CaP₄O₁₁ in Cmce, fluorine replacing oxygen (F(O)), on the 8f position with (x, y, z) = (0, 0.13, 0.4) by r²SCAN with HSE06 band edges → transition level above valence band (+1/-1) 4.24 eV, transition level below conduction band (+1/-1) 3.17 eV
LiIrB in Fddd, (011)-oriented surface, a half-occupied layer of Li termination above Ir by r2SCAN → work function 3.8 eV
MgZnSe2 in Pmn21, Li on Zn's site by r²SCAN+rVV10 with HSE06 band edges (remark: further charges may be stable) → emission width at 300 K (electron capture at charge 0) 0.38 eV
monoclinic aluminum niobate, aluminum-site vacancy (V(Al)), at the chemical potential limit most favorable to the defect by r²SCAN with HSE06 band edges (remark: further charges may be stable) → formation energy with Fermi level in mid gap 4.56 eV
Cd₂BeO₃ in Cmc2₁, indium replacing cadmium (In(Cd)) by r²SCAN with HSE06 band edges (remark: further charges may be stable) → transition level above valence band (+1/0) 2.12 eV, transition level below conduction band (+1/0) 0.03 eV
RbMnP2O7 in P21/c, (001) surface, ending in half a plane of O over O, Rb, P, PO, O, Mn2O6, O, PO, P, Rb, O and 2 O, from the bulk band edges by HSE06 → ionization potential 8.2 eV
antimony phosphate in P2₁/m, tin replacing antimony (Sn(Sb)) by r²SCAN+rVV10 with HSE06 band edges → zero phonon line (electron capture at charge 0) 3.50 eV, relaxation energy (electron capture at charge 0) 1.28 eV, mean phonon energy (electron capture at charge 0) 71 meV, lower bound on the Huang Rhys factor (electron capture at charge 0) 18.0, classical barrier to nonradiative capture (electron capture at charge 0) 0.96 eV, emission peak if radiative (electron capture at charge 0) 2.22 eV
Sr₂CuO₂Br₂ in I4/mmm by HSE06 → calculated layer band gap 2.71 eV
Ba₂Cd₂Sb₃ in C2/m, (010)-oriented surface, Ba₂Cd₂Sb₃ termination above Ba₂Cd₂Sb₃, from the bulk band edges by HSE06 → electron affinity 3.1 eV
Tm2Mo3Si4 in P21/c, (001) surface, ending in half a plane of Mo over Tm by r2SCAN → tensile surface stress averaged over directions 2.2 N/m
C₅H₄N₂O₅Pb in P2₁/c, (011)-oriented surface, HO termination above CN (out of C₂H₅ON₂), CH₅ON (out of C₂H₅ON₂) and C by r²SCAN+rVV10 → outer atoms move out from slab middle (H) -0.29 Å, outer atoms move out from slab middle (O) -0.54 Å
gadolinium titanate in C2/m, (110)-oriented surface, O termination above O and Gd, from the bulk band edges by HSE06 → electron affinity 2.2 eV
Sr₀.₀₆₂Cd₀.₉₃₈S in P6₃mc, random-alloy phase by r²SCAN+rVV10 → mean nearest neighbour distances (Cd–S) 2.54 Å, mean nearest neighbour distances (Sr–S) 2.84 Å
LaIr₂B₂C in I4/mmm, (001)-oriented surface, B termination above 2 Ir and, on the other side, LaC termination above B by r2SCAN → mean surface energy 1.74 J/m², mean tensile surface stress averaged over directions 1.4 N/m
Cs₂KCoF₆ in Immm, (001)-oriented surface, KCoF₄ termination above F, from the bulk band edges by r²SCAN+U → ionization potential 7.1 eV
SiAs₄Se₈ in F4̄3m, selenium-site vacancy (V(Se)), 16e (0.62, 0.62, 0.62) by r²SCAN+rVV10 with HSE06 band edges (remark: further charges may be stable) → transition level above valence band (+2/0) 0.25 eV, transition level below conduction band (+2/0) 0.78 eV
tritin octafluoride in P2₁/c, hydrogen interstitial defect (Hᵢ) by r²SCAN+rVV10 with HSE06 band edges → transition level above valence band (+1/-1) 2.49 eV, transition level below conduction band (+1/-1) 2.01 eV
ZrVO₄ in P2/c, (010)-oriented surface, 2 O termination above Zr, from the bulk band edges by r²SCAN+U → ionization potential 6.4 eV
BaAl₄O₇ in Pnma, nitrogen replacing oxygen (N(O)), 8d site (0.19, 0.53, 0.15) by r²SCAN with HSE06 band edges → unpaired electrons (charge +3) 0.00, unpaired electrons (charge +2) 1, unpaired electrons (charge +1) 0.00, unpaired electrons (charge 0) 1, unpaired electrons (charge -1) 0.00
Ba4Hf3TiO12 in Amm2, (100) surface, ending in HfO2 over BaO, HfO2, BaO and HfO2, from the bulk band edges by r2SCAN → electron affinity 2.5 eV
Be4Te3Se in P-4m2, (001) surface, ending in half a plane of Be over Te, Be, Te, Be and Se, from the bulk band edges by r2SCAN → ionization potential 5.2 eV
BaS2 in C2/c, N on S's site by HSE06 → transition level above valence band (+1/0) 1.06 eV, transition level below conduction band (+1/0) 1.64 eV, transition level above valence band (0/-1) 2.09 eV, transition level below conduction band (0/-1) 0.62 eV
CaAs₂O₆ in P3̄1m, vanadium replacing calcium, at the chemical potential limit most favorable to the defect by r²SCAN with HSE06 band edges (remark: further charges may be stable) → formation energy with Fermi level in mid gap 1.52 eV
aluminum nitride, germanium–yttrium complex (Ge(Al)–Y(Al)) by HSE06 (remark: the host may rearrange around Ge_Al–Y_Al(-1)) → transition level above valence band (+1/-1) 4.60 eV, transition level below conduction band (+1/-1) 1.00 eV
HfO2 in Pca21, Ta on Hf's site next to Y on Hf's site by HSE06 (remark: some electrons of Ta_Hf–Y_Hf(-6) may be the host's own; Ta_Hf–Y_Hf(-6) may not be converged) → net spin moment (charge -6) 0 μB
8H-SiC in P63mc, (11-20) surface, ending in SiC over SiC, from the bulk band edges by r2SCAN → ionization potential 6.1 eV [measured: SiC (cubic, F-43m): ionisation energy = 7 eV (photoemission threshold)]
La2RhAl3 in P63/mmc, (10-10) surface, ending in 2 La over Al by r2SCAN → outer atoms move out from slab middle (La) 0.09 Å
tetragonal germanium phosphide in I4mm by r2SCAN → volume 18 Å³ per atom [measured: GeP (C2/m): volume = 20.75 Å³/atom (90 K, diffraction)]
Mg4IrPdSi2 in P-6m2, (10-10) surface, ending in half a plane of Si over Mg2Ir by r2SCAN → work function 4.1 eV
TlGeS₂ in Pnma, self-localized electron by r²SCAN+rVV10 (remark: no self-trapped carrier was found) → trapping energy 0.00 eV
M-yttrium tantalate, yttrium self-interstitial (Yᵢ), at the chemical potential limit most favorable to the defect by r²SCAN with HSE06 band edges → formation energy with Fermi level in mid gap 2.51 eV
α-quartz silica, aluminum–magnesium complex (Al(Si)–Mg(Si)) by HSE06 (remark: the host may rearrange around Al_Si–Mg_Si(0); the host may rearrange around Mg_Si(0)) → binding energy (positive if they attract) (between neutral defects) 1.98 eV